Calculated properties

crystal & space group & case & theory & remark & result & observed \\
\hline
O$_{4}$Sr$_{2}$(113) & Cmcm & - & r2SCAN & perhaps lowered by a distortion & surface energy γ 0.47 J m-2 & - \\
Cr2SiOSe4 & P21 & - & r²SCAN+rVV10 & the magnetic order is undecided & magnetization M 0.75 μB/atom & - \\
Ni2AlB3 & P63/mmc & - & r2SCAN & - & density 5.42 g/cm^3; energy of cohesion 5.17 eV atom⁻¹; N(E$_{F}$) 0.204 per eV per atom & - \\
La$_{2}$S$_{3}$ & P-4m2 & no spin & r²SCAN+rVV10 & - & mean atomic volume 26.0 Å^3/atom & La2S3 (Pnma): volume = 25.78 Å³/atom (diffraction) \\